K3B3O4(OH)4·2H2O (Cmc21): theory against experiment

Volume
- calculated, DFT-r2SCAN: 9.94 Å³/atom
- measured: 10.34 Å³/atom (296 K, diffraction)